Calculated properties

BiInAuCo in No. 31, [001], [010] shear strain component = +3% / PET-OMAD-S (machine-learned potential) / strain energy E<sub>s</sub>: 1.595 meV per atom / τ<sub>shear</sub>: 0.861 GPa
barium metatitanate in No. 38, pressurized to 9 GPa / SevenNet-l3i5+D3(BJ) (machine-learned potential) / volume: 12.3 Å3/atom; vs measured: BaTiO3 (Amm2) at ambient pressure: volume 12.85 Å³/atom (diffraction)
NaMnO2 in P-1, at 4.5 GPa / AM05 / magnetization M: 0.00 Bohr magnetons per atom
digallium trisulfide in No. 167, biaxially strained by +3.6% in the (0001) plane, cell otherwise fixed / DFT-PBE / frequency of the lowest Γ-point optical mode (negative values denote imaginary frequencies): 56.02 cm-1
Ru6Ge2Si in P-6 / PET-OMat-S (machine-learned potential) / formation energy from the elements: -0.04 eV per atom
SiGe in No. 44 / DFT (LDA) / B<sub>0</sub>: 86 GPa
Ru3Pt in P-6m2, -1.5% biaxial strain in the (0001) plane / DFT (LDA) / density of states within about 0.2 eV of the Fermi energy: 1.004 states/eV per atom / strain energy E<sub>s</sub>: 12.87 meV per atom / mean in-plane normal stress in the tension-positive convention: -10.62 GPa
Al<sub>2</sub>B<sub>2</sub>N<sub>3</sub>Sb in No. 38, pressurized to 6 GPa / DFT-PBEsol / density of states within about 0.2 eV of the Fermi energy: 0.162 states/eV per atom
AgCoYB<sub>2</sub> in No. 119 / DFT-PBEsol / calculated density: 7.474 g/cc / average nearest-neighbor distance: 2.177 angstrom / lattice parameter a: 3.685 angstrom / c-axis length: 9.075 angstrom / mean distance d<sub>avg</sub> of the 16 nearest atoms from the Y site: 2.837 angstrom
SnGeO2 in Cm / DFT-r2SCAN / calculated smallest direct gap: 2.406 eV
Sn<sub>2</sub>CdCaLi<sub>4</sub> in No. 166 / PBE+rVV10L / density of states within about 0.2 eV of the Fermi energy: 0.266 states/eV per atom
LiTaO3 in Pnma / DFT-PBE / formation energy from the elements: -2.62 eV per atom; vs measured: LiTaO3 (rhombohedral, R3c): formation enthalpy -1416 kJ/mol, or -2.935 eV/atom (powder, 298 K, oxide melt solution calorimetry with thermochemical cycle)